Simulation summary

Task: estimate the r²SCAN result for Ti2Nb (Cmcm).
Answer: formation energy 0.09 eV/atom

Q: What does rVV10 give for V4Te7Se (P3m1)?
A: The formation energy is -0.31 eV/atom.

Q: What does MACE-MPA-0 (machine-learned potential) give for scandium ruthenium carbide (ScRu3C) (Pm-3m)?
A: The formation energy is -0.28 eV/atom.

Q: What does PET-MAD-S 1.6 (machine-learned potential) give for BaSrNCl (R3m)?
A: The formation energy is -1.67 eV/atom.

Q: What does MACE-MPA-0 (machine-learned potential) give for magnesium cadmium zinc telluride (Mg2CdZn3Te6) (P3m1)?
A: The formation energy is -0.41 eV/atom.

Q: What does RPA@r²SCAN give for gallium(II) sulfide (P63/mmc) (relaxed from the NiAs structure type)?
A: The formation energy is -0.45 eV/atom.
In the lab, GaS (hexagonal, P63/mmc) shows a formation enthalpy of -209.2 kJ/mol (298 K).

Task: estimate the LDA result for Al3B2As5 (R3m).
Answer: formation energy -0.11 eV/atom

Q: What does SevenNet-0 (machine-learned potential) give for cubic TiS2 (Fd-3m)?
A: The formation energy is -1.28 eV/atom.
Experimentally, TiS2 (P-3m1) has a formation enthalpy of -426.9 kJ/mol (powder, combustion calorimetry).

Q: What does SevenNet-0 (machine-learned potential) give for RbInO2 (R-3m)?
A: The formation energy is -1.52 eV/atom.

Q: What does GGA-PBEsol give for MgGa2Ge (P4/mmm)?
A: The formation energy is -0.05 eV/atom.

Task: estimate the r²SCAN result for As3PSe6 (Pm) (remark: doubtful: it includes the strain energy of another functional's geometry).
Answer: formation energy -0.06 eV/atom

Task: estimate the rMS-RPBEl result for titanium palladium nickel germanide (TiPdNi2Ge2) (P4mm) (remark: doubtful: it includes the strain energy of another functional's geometry).
Answer: formation energy -0.51 eV/atom

Q: What does r²SCAN give for Ga6NP2As3 (P3m1)?
A: The formation energy is -0.34 eV/atom.

Q: What does PET-OMAD-S (machine-learned potential) give for magnesium cadmium selenide (Mg5CdSe6) (P31m)?
A: The formation energy is -1.11 eV/atom.

Q: What does SevenNet-0 (machine-learned potential) give for zirconium disulfide (Fd-3m)?
A: The formation energy is -1.49 eV/atom.
Experimentally, ZrS2 (P-3m1) has a formation enthalpy of -135.3 kcal/mol (298 K).

Task: estimate the MS-B86bl result for mercury zinc sulfide (HgZnS2) (R3m) (remark: doubtful: the cell isn't fully relaxed).
Answer: formation energy -0.35 eV/atom

Q: What does HSE06 give for LaTi2Si2C (P4/mmm) (remark: doubtful: it includes the strain energy of another functional's geometry)?
A: The formation energy is -0.86 eV/atom.

Task: estimate the r²SCAN result for lead mercury zinc sulfide (PbHgZn2S4) (R3m).
Answer: formation energy -0.60 eV/atom

Task: estimate the rev-vdW-DF2 result for Sr2Sb5As (Cm) (remark: doubtful: it includes the strain energy of another functional's geometry).
Answer: formation energy -0.45 eV/atom

Q: What does LDA give for BaZrSb2O8 (P-3m1)?
A: The formation energy is -2.32 eV/atom.

Task: estimate the LDA result for CsClF6 (R-3).
Answer: formation energy -1.50 eV/atom

Q: What does GGA-PBEsol give for W2MoC3 (Cm)?
A: The formation energy is -0.24 eV/atom.

Q: What does RPA@r²SCAN give for NiAg2Sn2 intermetallic (P-6m2)?
A: The formation energy is -0.06 eV/atom.

Task: estimate the GGA-PBEsol result for Rb2K2Na4Se3S (I4mm).
Answer: formation energy -1.08 eV/atom

Task: estimate the HSE06 result for TaCuAl (Imma) (remark: doubtful: it includes the strain energy of another functional's geometry).
Answer: formation energy -0.29 eV/atom

Task: estimate the optB88-vdW result for Ge7Si5C2 (R3m) (remark: doubtful: it includes the strain energy of another functional's geometry).
Answer: formation energy 0.36 eV/atom

Task: estimate the LDA result for Rb2RuO2Cl4 (I4/mmm).
Answer: formation energy -1.48 eV/atom

Q: What does HSE06 give for hafnium vanadium oxide (HfV2O) (Cmmm) (remark: doubtful: it relaxed to a cell whose proportions differ from the given one's by over 8%)?
A: The formation energy is -1.15 eV/atom.

Q: What does vdW-DF3-opt1 give for BaAgZn2Ga intermetallic (Imm2) (remark: doubtful: it includes the strain energy of another functional's geometry)?
A: The formation energy is -0.28 eV/atom.

Task: estimate the r²SCAN result for yttrium molybdenum tungsten oxide (Y2MoWO8) (C2).
Answer: formation energy -2.96 eV/atom

Q: What does AM05 give for Pt2CuIn intermetallic (Pmmm)?
A: The formation energy is -0.33 eV/atom.

Q: What does HSE06 give for vanadium cobalt selenide (V6CoSe2) (P-62m) (remark: doubtful: it includes the strain energy of another functional's geometry)?
A: The formation energy is -0.19 eV/atom.